Computed values

| Compound | Symmetry | Method | Volume [Å³ per atom] | experiment |
|---|---|---|---|---|
| Li2YBO4 | I-42m | r²SCAN | 8.8 | - |
| beta-WB | - | PBE | 10.5 | WB (I41/amd): volume 10.27 Å³/atom (diffraction) |